Calculated properties

We ran HSE06 on MgMoF5 (space group P21/c) and found that its sizes of the largest moments within atomic spheres (Mo) is 1.68 μB.
We ran HSE06 on Y2FeO5 (space group Pnma) and found that its sizes of the largest moments within atomic spheres (Fe) is 3.23 μB and its sizes of the largest moments within atomic spheres (O) is 0.24 μB.
We ran HSE06 on CdZnF₅ (space group C2/c, monoclinic) and found that its sizes of the largest moments within atomic spheres (Zn) is 0.28 μB and its sizes of the largest moments within atomic spheres (F) is 0.19 μB.
When CsPbCoCl5 (space group C2/c) is calculated with HSE06, the sizes of the largest moments within atomic spheres (Co) is 2.61 μB.
We ran HSE06 on Al₂Ti₇O₁₅ (space group P-1, triclinic) and found that its sizes of the largest moments within atomic spheres (Ti) is 0.64 μB.
When Cu3Mn2O8 (space group P-1) is calculated with HSE06, the sizes of the largest moments within atomic spheres (Mn) is 1.58 μB and the sizes of the largest moments within atomic spheres (Cu) is 0.74 μB.
We ran HSE06 on FeSb(PO₄)₂ (space group P2₁/m, monoclinic) and found that its sizes of the largest moments within atomic spheres (Fe) is 3.98 μB and its sizes of the largest moments within atomic spheres (O) is 0.11 μB.
We ran HSE06 on Tl₂NiBr₆ (space group Fm-3m, cubic) and found that its sizes of the largest moments within atomic spheres (Ni) is 0.79 μB.
When MnCrGeF₆ (space group Cc, monoclinic) is calculated with HSE06, the sizes of the largest moments within atomic spheres (Mn) is 4.16 μB and the sizes of the largest moments within atomic spheres (Cr) is 3.04 μB.
We ran HSE06 on green phase BaSm₂CuO₅ (remark: 4f moments left out) and found that its sizes of the largest moments within atomic spheres (Cu) is 0.71 μB.
We ran HSE06 on MnCr(PO₄)₂ (space group P1, triclinic) and found that its sizes of the largest moments within atomic spheres (Mn) is 3.28 μB and its sizes of the largest moments within atomic spheres (Cr) is 2.50 μB.
We ran HSE06 on CsPtTeO₆ (space group P312, trigonal) and found that its sizes of the largest moments within atomic spheres (Pt) is 0.33 μB and its sizes of the largest moments within atomic spheres (O) is 0.21 μB.
When Mn2Ge3O8 (space group C2/m) is calculated with HSE06, the sizes of the largest moments within atomic spheres (Mn) is 4.21 μB.
When ZnMnO₃ (space group C2/m, monoclinic) is calculated with HSE06, the sizes of the largest moments within atomic spheres (Mn) is 2.66 μB.
We ran HSE06 on hohmannite (Fe₂O(SO₄)₂·8H₂O) and found that its sizes of the largest moments within atomic spheres (Fe) is 4.01 μB.
We ran HSE06 on FeHCl4 (space group P21/m) and found that its sizes of the largest moments within atomic spheres (Fe) is 3.87 μB and its sizes of the largest moments within atomic spheres (Cl) is 0.20 μB.
We ran HSE06 on K₂Ag₂TeO₆ (space group C2/m, monoclinic) and found that its sizes of the largest moments within atomic spheres (Ag) is 0.45 μB and its sizes of the largest moments within atomic spheres (O) is 0.18 μB.
When Mn₃Cr₂Si₃O₁₂ garnet is calculated with HSE06, the sizes of the largest moments within atomic spheres (Mn) is 4.40 μB and the sizes of the largest moments within atomic spheres (Cr) is 2.47 μB.
We ran HSE06 on BaSrNbWO₆ (space group F-43m, cubic) and found that its sizes of the largest moments within atomic spheres (W) is 1.18 μB.
We ran HSE06 on Ba2NiOsO6 (space group P-3m1) and found that its sizes of the largest moments within atomic spheres (Ni) is 1.76 μB, its sizes of the largest moments within atomic spheres (Os) is 0.91 μB and its sizes of the largest moments within atomic spheres (O) is 0.15 μB. In the lab, it shows an ordered moment of 1.47 μB (for Ni, 5 K, neutron powder diffraction) and an ordered moment of 0.34 μB (for Os, 5 K, neutron powder diffraction).
When SrAg2RhF8 (space group P2/m) is calculated with HSE06, the sizes of the largest moments within atomic spheres (Ag) is 0.26 μB and the sizes of the largest moments within atomic spheres (Rh) is 0.15 μB.
We ran HSE06 on Sr₂La₂CuMnO₈ (space group C2/m, monoclinic) and found that its sizes of the largest moments within atomic spheres (Mn) is 2.65 μB and its sizes of the largest moments within atomic spheres (Cu) is 0.68 μB.
When Y₂V₂O₇ (space group P-1, triclinic) is calculated with HSE06, the sizes of the largest moments within atomic spheres (V) is 1.35 μB.
We ran HSE06 on Sr₂W₃O₁₀ (space group C2/m, monoclinic) and found that its sizes of the largest moments within atomic spheres (W) is 0.31 μB.